- MoO3 (molybdic oxide) (P63): r²SCAN+U calculated direct gap E_g^dir 2.97 eV [measured: MoO3 (orthorhombic alpha-MoO3, Pnma): smallest direct gap 3.2 eV (nanostructure, diffuse reflectance spectroscopy)]
- NaVO3 (sodium trioxovanadate(V)) (R-3): HSE06 calculated direct gap E_g^dir 4.09 eV [measured: NaVO3 (C2/c): band gap 3.1 eV (powder, 295 K, diffuse reflectance)]